First-principles data

Be$_{3}$Mo [P6$_{3}$/mmc] by DFT-r2SCAN -> ΔH$_{f}$ -0.08 eV per atom
Al31BiSb16As16 [P2], no spin by HSEsol -> ΔH$_{f}$ -0.38 eV per atom
Zn$_{2}$Pd$_{3}$Mn [P2/m] by DFT-r2SCAN -> ΔH$_{f}$ -0.56 eV per atom
Zr$_{4}$Hf$_{10}$Cs$_{4}$C$_{7}$O$_{14}$ [R3] by DFT-r2SCAN -> ΔH$_{f}$ -2.37 eV per atom
GaHf [Pnma] by DFT-r2SCAN -> ΔH$_{f}$ -0.60 eV per atom
Zn$_{3}$Mg$_{9}$GeSe$_{13}$ [R3] by DFT-r2SCAN -> ΔH$_{f}$ -1.19 eV per atom
CoNi3 [Cmmm] by DFT-r2SCAN -> ΔH$_{f}$ 0.01 eV per atom
Rb$_{3}$S$_{2}$H$_{3}$Se [P2$_{1}$/c] by r2SCAN+rVV10 -> ΔH$_{f}$ -0.88 eV per atom
strontium metatantalate [Imma] by DFT-r2SCAN -> ΔH$_{f}$ -3.14 eV per atom
RuDySi$_{2}$ [Cmcm] by DFT-r2SCAN -> ΔH$_{f}$ -0.87 eV per atom
BaTiN2 [P4/nmm] by DFT-PBEsol -> ΔH$_{f}$ -1.41 eV per atom
SnCuNaTe$_{2}$ [Pnma] by r2SCAN+rVV10 -> ΔH$_{f}$ -0.43 eV per atom
Ti$_{2}$Ge$_{2}$N [P6$_{3}$/mmc] by DFT-r2SCAN -> ΔH$_{f}$ -0.94 eV per atom
ReW$_{2}$Ba$_{2}$TlO$_{12}$ [C2/c] by DFT-r2SCAN -> ΔH$_{f}$ -2.46 eV per atom
Sc$_{4}$Te$_{4}$Se [I4/m] by DFT-r2SCAN -> ΔH$_{f}$ -1.49 eV per atom
bismuth tungstate [P2$_{1}$2$_{1}$2$_{1}$] by DFT-r2SCAN -> ΔH$_{f}$ -1.79 eV per atom [observed: Bi2WO6 (Pca21): formation enthalpy = -1441 kJ/mol (oxide-melt solution calorimetry)]
Sc$_{14}$K$_{4}$S$_{21}$ [C2/m] by DFT-r2SCAN -> ΔH$_{f}$ -2.13 eV per atom
TiZnSiO$_{5}$ [Cc] by DFT-r2SCAN -> ΔH$_{f}$ -2.69 eV per atom
BiSnIn$_{2}$ [P4mm] by r2SCAN+rVV10 -> ΔH$_{f}$ 0.10 eV per atom
TiSiAs [Pnma] by DFT-r2SCAN -> ΔH$_{f}$ -0.62 eV per atom
CuTe [P63mc] by r2SCAN+rVV10 -> ΔH$_{f}$ -0.02 eV per atom [observed: CuTe (Pmmn): formation enthalpy = -23.6 kJ/mol (powder, 298 K, emf)]
GaAl2P3 [Cmc21] by DFT-r2SCAN -> ΔH$_{f}$ -0.66 eV per atom
Hf$_{2}$PdS$_{4}$ [C2/m] by DFT-r2SCAN -> ΔH$_{f}$ -1.52 eV per atom
Mg$_{3}$Ag$_{4}$TeO$_{8}$ [R-3m] by DFT-r2SCAN -> ΔH$_{f}$ -1.50 eV per atom
GaSi4Te [R3m] by r2SCAN+D4 -> ΔH$_{f}$ -0.12 eV per atom
SnPbCa$_{2}$Si$_{2}$O$_{10}$ [P-1] by DFT-r2SCAN -> ΔH$_{f}$ -2.57 eV per atom
Al$_{2}$BeSiN$_{4}$ [I-42m] by r2SCAN+rVV10 -> ΔH$_{f}$ -1.52 eV per atom
Li$_{2}$Mg(CO$_{3}$)$_{2}$·2H$_{2}$O [P2$_{1}$/c] by r2SCAN+rVV10 -> ΔH$_{f}$ -1.73 eV per atom
PtRe$_{3}$Ti$_{5}$ [P3m1] by DFT (LDA) -> ΔH$_{f}$ -0.56 eV per atom
Al$_{2}$Sr$_{2}$Li$_{8}$Sb$_{2}$Se$_{5}$ [R-3m] by DFT-r2SCAN -> ΔH$_{f}$ -1.30 eV per atom
Zr$_{2}$CoN$_{2}$Se$_{2}$ [R-3m] by DFT-r2SCAN -> ΔH$_{f}$ -1.39 eV per atom
ScTi36Si17N18 [P-6m2] by DFT-r2SCAN -> ΔH$_{f}$ -1.30 eV per atom